Formula  Symmetry  Case  Functional  Volume [Å³/atom]  experiment
C14H14N4O4  P-1  -  rVV10  9.2  volume = 9.93 Å³/atom (298 K, diffraction)
C4H12F4O2Se2Sn2  P-1  +2.4% uniaxial strain parallel to [100]  r2SCAN+D3(BJ)  11.9  -
CrIrTe (chromium iridium telluride)  Cmcm  pressure: 6 GPa  optB88-vdW  19.0  -
ordered Mg0.5Zn0.5La2Ag  R-3m  +0.5% uniaxial strain parallel to [0001]  PET-OMat-S (machine-learned potential)  28.6  -
MoPd3Si5 (molybdenum palladium silicide)  P3m1  -  r2SCAN+rVV10  16.0  -
Mn-Ru-Co compound Mn14RuCo  P4/mmm  -  DFT (r2SCAN)  10.6  -
Kr  Fm-3m  -  PBEsol+D3(BJ)-ATM+SOC  46.1  -
Mo2WS4Se2  P3m1  -  rev-vdW-DF2  19.3  -
Mo-Zn compound MoZn  I4/mmm  -2% (100) biaxial strain  PET-OMAD-S (machine-learned potential)  14.2  -
ScZrP2 (scandium zirconium phosphide)  R-3m  -  DFT (PBEsol)  18.0  -
anti-rutile dititanium nitride  -  -  GFN1-xTB (tight binding)  12.3  volume = 12.37 Å³/atom (diffraction)
Y-Ni-Al compound YNiAl3  Pnma  +1.5% uniaxial strain parallel to [010]  DFT (r2SCAN)  17.5  -